DFT results

With r²SCAN, we obtain for ordered Mg0.2Cd0.2Hg0.6S [Imm2] a unit-cell edge length a of 4.160 angstrom, a b of 4.160 angstrom and a cell parameter along the c axis of 29.10 angstrom. Calculations on TiAlC2 [R-3m] with GGA-PBE yield an average DOS within approximately ±0.4 eV of the Fermi level of 0.423 states/eV per atom. With r²SCAN, we obtain for the (010) face of RuVO4 [P21/c] (d_slab = 7.2 Å) a calculated VBM–CBM gap of 0.00 eV. Calculations on wurtzite InP [P63mc] with GGA-PBE (remark: doubtful: it includes the strain energy of another functional's geometry) yield a ΔH_f of -0.20 eV per atom. In the lab, InP (F-43m) shows a formation enthalpy of -75 kJ/mol (298 K, thermochemical tables). With GGA-PBE, we obtain for indium on the gold site in ScAuGe [P63mc] (1 of 12 replaced) an energy of substitution of 2.09 eV. Calculations on Ti3Co2NiSi3 [Amm2] with GGA-PBE yield a unit-cell edge length a of 3.703 angstrom, a b of 10.44 angstrom, a cell parameter along the c axis of 6.075 angstrom, a density ρ of 5.718 g cm⁻³, a mean distance to the closest neighbouring atom of 2.415 angstrom and a minimum atomic pair distance r_min of 2.326 angstrom. With DFT-LDA, we obtain for a sheet of GeTiO3 [R-3] (2 ML) an electron affinity of 4.20 eV. Calculations on the (001) face of B20 manganese monosilicide [P213] (d_slab = 6.8 Å) with GGA-PBE yield a mean distance to the closest neighbouring atom of 2.357 angstrom, a vertical distance between the film's topmost and bottommost nuclei of 5.338 angstrom and a minimum atomic pair distance r_min of 2.339 angstrom. Calculations on ordered Cd0.5Zn0.5O [R3m] with GGA-PBEsol yield a volume per atom of 14.0 Å3/atom. With rev-vdW-DF2, we obtain for Hf2VS3Te3 [Cm] (remark: doubtful) a unit-cell edge length a of 18.84 angstrom, a b of 3.621 angstrom, a cell parameter along the c axis of 6.333 angstrom, a density ρ of 6.818 g cm⁻³, a mean distance to the closest neighbouring atom of 2.566 angstrom and an angle β between the conventional lattice vectors a and c of 90.06 °. Calculations on GaAlNAs [P3m1] with GGA-PBEsol yield a calculated VBM–CBM gap of 0.00 eV. With GGA-PBE, we obtain for LuZrSb [I4/mmm] a volume per atom of 24.4 Å3/atom. With DFT-LDA, we obtain for a neutral carbon monovacancy (site 4 of 4) in ordered Sn2.5Ge0.5C2 [Cm] (30-atom supercell, elemental reference states) (remark: doubtful: it includes the strain energy of another functional's geometry) an E_f of -0.43 eV. Calculations on the (110) face of Na4H3F [P4/mmm] (d_slab = 7.1 Å) with PBEsol+D3(BJ) yield an electron affinity of 0.77 eV. With SCAN, we obtain for chlorine on the oxygen site (site 1 of 2) in Cs3TaO8 [I-42m] (1 of 16 replaced) (remark: doubtful: it includes the strain energy of another functional's geometry) an energy of substitution of -0.48 eV. With MACE-MPA-0 (machine-learned potential), we obtain for SrPbZrNbO6 [P2/m] a modulus of rigidity (Hill average) of 58.93 GPa, an aggregate Young's modulus Y (VRH) of 155.4 GPa, a highest Gamma-point phonon wavenumber of the calculated cell of 600.7 1/cm, a Hill-averaged Poisson ratio of 0.319, a longitudinal wave speed c_L in a polycrystal of 5.720 km/s and a speed of sound (shear waves, polycrystal) of 2.952 km/s. Calculations on antimony on the tellurium site (next to 1 Cd and 3 Hg) in Be2Cd2HgTe5 [Cm] (1 of 15 replaced) with GGA-PBEsol (remark: doubtful: the moment doesn't fit the electron count, so bands are partly filled on this k-mesh) yield a total magnetic moment per cell of 0.556 Bohr magnetons and a maximum spin magnetic moment on a single atom of 0.067 Bohr magnetons. With GGA-PBE, we obtain for the (100) face of ordered NiGe0.5Si0.5 [P21] (d_slab = 4.7 Å) a calculated VBM–CBM gap of 0.00 eV. With GGA-PBE, we obtain for RuIrZnSn [P4mm] an average DOS within approximately ±0.2 eV of the Fermi level of 0.363 states/eV per atom and a Fermi velocity averaged over the Fermi surface of 5.865 10⁵ m/s. Calculations on the (11-20) face of ordered Cd0.5Hg0.5Te [P3m1] (d_slab = 9.2 Å) with GGA-PBEsol yield a calculated lowest direct bandgap of 1.171 eV. Calculations on a sheet of HfSeTe with GGA-PBEsol yield an average DOS within approximately ±0.4 eV of the Fermi level of 0.223 states/eV per atom. With GGA-PBEsol, we obtain for a sheet of ordered Hf0.5Zr0.5TeS0.25Se0.75 a mean distance to the closest neighbouring atom of 2.692 angstrom, a vertical height h between the lowest and highest atoms of 3.800 angstrom, a unit-cell edge length a of 3.750 angstrom, a b of 13.12 angstrom, an average distance from S to its 3 nearest neighbors of 2.533 angstrom and an average distance from Te to its 3 nearest neighbors of 2.873 angstrom. Calculations on a sheet of SnSb2Te4 [R-3m] (1L nanosheet) with DFT-LDA (remark: doubtful: it includes the strain energy of another functional's geometry) yield a ΔH_f of -0.08 eV per atom. Calculations on a neutral single vacancy (site 2 of 2) in germanium [P43212] (24-atom supercell, elemental reference states) with GFN1-xTB (tight binding) yield an E_f of 1.08 eV.